Formula	Space group	System	Functional	Remark	Ionization potential [eV]	experiment
Pb4Te3Se	-	sheet	GGA-PBEsol	-	4.51	-
monoclinic In2Ga4SeS5	Cm, monoclinic	nanosheet, 1L nanosheet	r2SCAN+D3(BJ)	doubtful	6.27	-
W2Se3S	Cm	sheet, 1 layer	PBE+D3(BJ)	-	5.17	-
SiO2	-	(001) thin film, thickness ≈ 9 Å, Se substituted for the outermost O	PBEsol+D3(BJ)	-	6.49	-
(11-20)-oriented wurtzite AlN surface	P6_3mc, hexagonal	9.4 Å thick film	PBE0@PBE	-	7.14	AlN (P63mc): ionisation energy 9.5 eV (air-exposed epitaxial film, unchanged after sputter and anneal, synchrotron ARUPS)
PbF2	Fm-3m	(111) surface, 10.2 Å film	LDA	-	6.92	-
monoclinic BiSbTe3	C2/m, monoclinic	nanosheet, 1L nanosheet	PBEsol+D3	-	5.14	-
(11-20)-oriented trigonal Pb3SSeTe surface	P3m1, trigonal	8.6 Å thick film	r²SCAN	-	4.81	-
monoclinic BiInSb2Te6	Cm, monoclinic	nanosheet, 2-layer-thick film	PBE+D3(BJ)	doubtful	4.74	-
InGaAlP3	P3m1	(11-20) surface, 4.0 Å film	PBE+D3	-	5.70	-
(10-10)-oriented trigonal Ca2NH surface	P-3m1, trigonal	9.0 Å thick film	HSE06@PBE	-	3.25	-
orthorhombic GeS	Pnma	sheet, 3 layers	optB86b-vdW	-	5.14	GeS (orthorhombic layered, Pnma): ionisation energy 5.74 eV (XPS)